Calculated properties

crystal & space group & system & method & remark & computed band gap [eV] & experimental value \\
\hline
Ag$_{2}$HfSSe$_{2}$ & C2/m & - & HSE06 & - & 1.65 & - \\
Ti$_{3}$PbO & Cmcm & - & AM05 & - & 0.00 & - \\
arsenic pentoxide & P6$_{3}$/mmc & - & r2SCAN+D3(BJ) & - & 2.00 & - \\
Cd$_{5}$Mg$_{2}$Te$_{7}$ & R3m & uniaxial strain ε = -0.8% along [0001] & LDA & - & 0.89 & - \\
TiPtS2Se2 & P-3m1 & - & r2SCAN+rVV10 & doubtful: the gap is so narrow that the bands may be crossed or inverted & 0.03 & - \\
chalcopyrite magnesium germanium arsenide & - & - & N12 & - & 0.77 & - \\
Ga$_{7}$AlTeSe$_{7}$ & P3m1 & 4 GPa & evGW0@PBEsol & - & 1.13 & - \\
C$_{20}$H$_{16}$Br$_{2}$ & P-1 & 3 GPa & DD-r2SCANH & - & 4.97 & - \\
Sr$_{4}$N$_{4}$ClF & C2 & - & HSE06 & - & 0.00 & - \\
MgCdZnSe2S & P1 & P1 order with 56% unlike pairs & PBEsol & - & 1.44 & - \\
brookite TiO2 & Pbca & +3.38% shear strain between [001] and [010] & GFN1-xTB (tight binding) & - & 2.06 & unstrained TiO2 (brookite, Pbca): band gap 3.2 eV (approximate) \\
BaCa3O4 & Cmmm & at 6 GPa & HSE06 & - & 4.24 & - \\
ScAu$_{2}$O$_{4}$ & I4$_{1}$/a & - & r2SCAN-L & - & 0.00 & - \\
NaRhSe$_{2}$ & R-3m & - & HSE06 & - & 1.63 & - \\
Ti$_{3}$Mo$_{4}$ & I4/mmm & (001)-plane biaxial strain: -1.6% & HSEsol & - & 0.00 & - \\
Pd2CuAl & Fm-3m & - & BEEF-vdW & - & 0.00 & - \\
HfPt$_{6}$Ge$_{6}$ & P6/mmm & - & LDA & - & 0.00 & - \\
AlBiTe & Pnma & - & HSE06 & - & 1.25 & - \\
RbCdCO3F & P-6m2 & - & BLYP & - & 1.33 & optical gap 5.05 eV (powder, diffuse reflectance) \\
titanium phosphide & I4$_{1}$md & - & PBEsol & - & 0.00 & - \\
C$_{4}$H$_{10}$N$_{4}$S$_{2}$ & P-1 & 4 GPa & r2SCAN+D3(BJ)-ATM & - & 3.48 & - \\
Ag$_{2}$HfSO$_{6}$ & Fm-3m & - & QSGW & - & 4.33 & - \\
bismuth oxytelluride & I4/mmm & +1.5% shear, axes [100] and [001] & PBEsol & - & 0.00 & - \\
Cs$_{2}$Cu$_{2}$ZrTe$_{4}$ & C222 & (001)-plane biaxial strain: -1.5% & MS1 & - & 1.48 & - \\